With rev-vdW-DF2, we obtain for Mo4SSe3Te4 (space group Cm) a directional harmonic mean hole mass ⟨1/m_h*⟩⁻¹ of 1.816 m_e.
With r²SCAN+rVV10, we obtain for Sn2SeTe (space group Pmn21) (uniaxial ε_[100] = +2.4%, ε_⊥ = 0) a directional harmonic mean hole mass ⟨1/m_h*⟩⁻¹ of 0.226 m_e, an E_strained − E_unstrained of 3.415 meV atom⁻¹ and a uniaxial stress (+ tensile, − compressive) of 1.504 GPa.
Calculations on ZnCa2AsSb (space group Cmc21) with r²SCAN yield a directional harmonic mean hole mass ⟨1/m_h*⟩⁻¹ of 0.217 m_e.
Calculations on stibnite antimony sulfide (space group Pnma) (uniaxial strain ε = +1.5% along [001]) with r²SCAN+D3(BJ) yield a directional harmonic mean hole mass ⟨1/m_h*⟩⁻¹ of 0.591 m_e, an E_strained − E_unstrained of 0.533 meV atom⁻¹ and a uniaxial stress (+ tensile, − compressive) of 0.502 GPa.
With DFT-LDA, we obtain for Mo2O2ICl7 (space group P1) (remark: doubtful) a directional harmonic mean hole mass ⟨1/m_h*⟩⁻¹ of 2.445 m_e.
With GGA-PBEsol, we obtain for Ca2HfO4 (calcium hafnium oxide) (space group I4/mmm) a directional harmonic mean hole mass ⟨1/m_h*⟩⁻¹ of 1.357 m_e.
Calculations on Hg3Be5S7Se (space group P3m1) with BEEF-vdW yield a directional harmonic mean hole mass ⟨1/m_h*⟩⁻¹ of 0.611 m_e.
Calculations on tetragonal CaTiO3 (space group I4/mcm) (+0.75% uniaxial strain along [110]) with AM05 (remark: doubtful) yield a directional harmonic mean hole mass ⟨1/m_h*⟩⁻¹ of 1.888 m_e.
With WC, we obtain for AlInIr2Ti2Mg2 (space group P-4m2) (-0.5% biaxial strain parallel to (001)) a directional harmonic mean hole mass ⟨1/m_h*⟩⁻¹ of 0.688 m_e.
Calculations on InAl3P4 (indium aluminum phosphide) (space group P-4m2) with DFT-LDA yield a directional harmonic mean hole mass ⟨1/m_h*⟩⁻¹ of 0.297 m_e.
Calculations on NaCsTeSe (space group P3m1) with PBEsol+D3(BJ) yield a directional harmonic mean hole mass ⟨1/m_h*⟩⁻¹ of 1.524 m_e.
Calculations on Sr2BaAsPO8 (space group R3m) with mBJ (remark: doubtful) yield a directional harmonic mean hole mass ⟨1/m_h*⟩⁻¹ of 3.561 m_e.
With TPSS, we obtain for NaCu2InTiSe4 (space group P-42m) (remark: doubtful) a directional harmonic mean hole mass ⟨1/m_h*⟩⁻¹ of 0.822 m_e.
With r²SCAN, we obtain for C5FeS5 (space group C2/c) (at a pressure of 6 GPa) a directional harmonic mean hole mass ⟨1/m_h*⟩⁻¹ of 1.124 m_e.
Calculations on SOCl2 (space group P21/m) with r²SCAN+D3(BJ) yield a directional harmonic mean hole mass ⟨1/m_h*⟩⁻¹ of 2.832 m_e.
With HSE, we obtain for 2H delafossite cuprous aluminate (+1% biaxial strain parallel to (10-10)) (remark: doubtful) a directional harmonic mean hole mass ⟨1/m_h*⟩⁻¹ of 3.308 m_e. Experimentally, unstrained CuAlO2 (delafossite 3R, R-3m) has a hole mass of 0.9 m_e (single crystal, in the basal plane, 300 K, ARPES).
Calculations on Mg6S5Se (space group C2/m) with vdW-DF2 (remark: doubtful) yield a directional harmonic mean hole mass ⟨1/m_h*⟩⁻¹ of 0.509 m_e.
With mBJ, we obtain for GeCO4 (space group I-4) (remark: doubtful) a directional harmonic mean hole mass ⟨1/m_h*⟩⁻¹ of 3.640 m_e.
Calculations on MgMoN2 (space group P63/mmc) (-0.5% uniaxial strain along [11-20]) with GGA-PBEsol yield a directional harmonic mean hole mass ⟨1/m_h*⟩⁻¹ of 0.415 m_e, an E_strained − E_unstrained of 0.444 meV atom⁻¹ and a uniaxial stress (+ tensile, − compressive) of -2.568 GPa.
Calculations on 4H-germanium carbide (space group P63mc) with LMBJ yield a directional harmonic mean hole mass ⟨1/m_h*⟩⁻¹ of 0.489 m_e.
With GGA-PBEsol, we obtain for B7N2P2As3 (space group Cm) a directional harmonic mean hole mass ⟨1/m_h*⟩⁻¹ of 0.300 m_e.
With r²SCAN, we obtain for Mn2CdSSe2 (space group Imm2) (remark: not the ground state) a directional harmonic mean hole mass ⟨1/m_h*⟩⁻¹ of 0.304 m_e and a largest on-site spin moment of 4.448 μ_B.
With HSE06+D3(BJ), we obtain for C6H11NO2 (space group P-1) (remark: doubtful) a directional harmonic mean hole mass ⟨1/m_h*⟩⁻¹ of 3.605 m_e.
With GGA-PBEsol, we obtain for BaIn2O4 (space group P21/m) a directional harmonic mean hole mass ⟨1/m_h*⟩⁻¹ of 1.412 m_e.
Calculations on HfAl2F8 (space group C2/m) (-2% biaxial strain in the (010) plane) with TM yield a directional harmonic mean hole mass ⟨1/m_h*⟩⁻¹ of 1.985 m_e.
Calculations on K4Te3Se (space group Pm) with TASK yield a directional harmonic mean hole mass ⟨1/m_h*⟩⁻¹ of 0.719 m_e and a median of the optical transition energies of 5.829 eV.
With GGA-PBEsol, we obtain for Al3Ga2BAs6 (space group Cm) (+2.4% biaxial strain parallel to (010)) a directional harmonic mean hole mass ⟨1/m_h*⟩⁻¹ of 0.126 m_e, an E_strained − E_unstrained of 12.53 meV atom⁻¹ and a ⟨σ_∥⟩ (tension positive) of 3.861 GPa.
Calculations on C4H7BrINTe2 (space group Cc) (uniaxial ε_[001] = +2%, ε_⊥ = 0) with r²SCAN (remark: doubtful: a control may not isolate what it is meant to, or may not be quite as described) yield a directional harmonic mean hole mass ⟨1/m_h*⟩⁻¹ of 2.220 m_e.
With r²SCAN, we obtain for K3SiH7 (space group P4/mbm) a directional harmonic mean hole mass ⟨1/m_h*⟩⁻¹ of 1.591 m_e.
Calculations on strontium hexafluorogermanate (space group Fm-3m) with GGA-PBEsol (remark: doubtful) yield a directional harmonic mean hole mass ⟨1/m_h*⟩⁻¹ of 6.216 m_e.
With r²SCAN, we obtain for AgSrTeI (space group P4/nmm) a directional harmonic mean hole mass ⟨1/m_h*⟩⁻¹ of 1.121 m_e.
Calculations on C24H22N2O4 (space group P-1) (at a pressure of 1.5 GPa) with DFT-LDA (remark: doubtful) yield a directional harmonic mean hole mass ⟨1/m_h*⟩⁻¹ of 1.940 m_e.